Computed values

tetragonal Ba2ZrTiO6 (P4/mmm), 12 GPa; DFT (PBEsol); average volume per atom 12.8 Å³ per atom
trigonal Sn3SSe2 (P-3m1), 3 GPa; DFT (PBEsol); average volume per atom 24.1 Å³ per atom
orthorhombic Ge2Si (Imm2), 4 GPa; GFN1-xTB (tight binding); average volume per atom 22.4 Å³ per atom
trigonal CdGeCO (P3m1); MACE-MPA-0 (machine-learned potential); average volume per atom 15.2 Å³ per atom
monoclinic Ag2InGaTe4 (C2); DFT (PBE); average volume per atom 33.3 Å³ per atom
rhombohedral Sb8Te9 (R-3m); PBE+D3(BJ); average volume per atom 31.2 Å³ per atom; vs expt.: volume = 31.85 Å³/atom (293 K, diffraction)
monoclinic Hf5SnN6 (C2/m); PET-OMat-S (machine-learned potential); average volume per atom 12.4 Å³ per atom
orthorhombic MgCdZn2O4 (Amm2), uniaxial [100] strain of +1%; DFT (PBEsol); average volume per atom 13.5 Å³ per atom
W3GeSi5 (Cm), +3.6% biaxial strain in the (001) plane; DFT (PBEsol); average volume per atom 14.4 Å³ per atom
Ti2TaCu3 (P3m1); DFT-LDA; average volume per atom 13.8 Å³ per atom
hexagonal Nb3MoS8 (P-6m2); PBE+D3(BJ); average volume per atom 18.4 Å³ per atom
Ba2TiSnO6 (Pmm2), +1.6% uniaxial strain along [001]; PET-OMAD-S (machine-learned potential); average volume per atom 13.5 Å³ per atom
tetragonal Sr2HfSnO6 (P4/m), uniaxial [100] strain of +1.6%; DFT (PBE); average volume per atom 14.0 Å³ per atom
trigonal SrMg2Bi2 (P-3m1); DFT-LDA; average volume per atom 30.6 Å³ per atom
orthorhombic TaWMo2Se8 (Pmm2); PBE+D3(BJ); average volume per atom 20.1 Å³ per atom
monoclinic Hg4SSeTe2 (Pm); revPBE+D3(BJ); average volume per atom 31.0 Å³ per atom
stishovite (silicon(IV) oxide) (P4_2/mnm); BKS (force field); average volume per atom 7.6 Å³ per atom; vs expt.: volume = 7.77 Å³/atom (diffraction)
perovskite lanthanum lutetium oxide; SevenNet-0 (machine-learned potential); average volume per atom 14.7 Å³ per atom
monoclinic TaZrTi2Si4 (Pm); MACE-MPA-0 (machine-learned potential); average volume per atom 15.7 Å³ per atom
hexagonal InAlGe (P6_3/mmc), 2 GPa; DFT (PBEsol); average volume per atom 21.0 Å³ per atom
rhombohedral GaAlP2 (R3m); DFT (PBEsol); average volume per atom 20.3 Å³ per atom
trigonal GaBP2 (P3m1); PET-OMAD-S (machine-learned potential); average volume per atom 15.5 Å³ per atom
Ta3Nb3V2N8 (P3m1), -1.6% biaxial strain in the (0001) plane; MACE-MPA-0 (machine-learned potential); average volume per atom 10.2 Å³ per atom
tetragonal K3Fe2Cl7 (I4/mmm); PET-OMat-S (machine-learned potential); average volume per atom 26.0 Å³ per atom